- BeCd₂HgS₄ (space group #121): HSE06 absorption edge at α = 10 μm⁻¹ 3.523 eV, R at 589 nm 18.82 %, n at 589 nm 2.532, extinction coefficient k at 589 nm 0.003, n at 193 nm 2.586, extinction coefficient k at 193 nm 1.224
- MnBPb (space group #11), UUDD spin arrangement: HSE12s net magnetic moment μ 0.0 μB/atom
- full-Heusler TiFe₂Si: r2SCAN ρ 6.915 g/cm^3, mean NN distance 2.446 Å, unit-cell parameter a 5.649 Å, average distance from the Si site to its 8 nearest neighbors 2.446 Å; vs measured: TiFe2Si (Fm-3m): a = 5.72 Å (film, X-ray diffraction)
- KLaTi₂O₆ (space group #123): revTPSS formation enthalpy -3.1 eV/atom
- Hf₂SC MAX phase (space group #194): PBEsol mean atomic volume 14 Å³/atom
- Ru₂PtPdNi₄ (space group #25), (010) in-plane biaxial strain of +2%: PBEsol mean atomic volume 13 Å³/atom
- Pd₅Ag₂Se (space group #107): r2SCAN softest optical mode frequency at q = 0 (negative if unstable) 38.15 cm^-1
- V₆PdSn (space group #143): PET-OMAD-S (machine-learned potential) K_0 181 GPa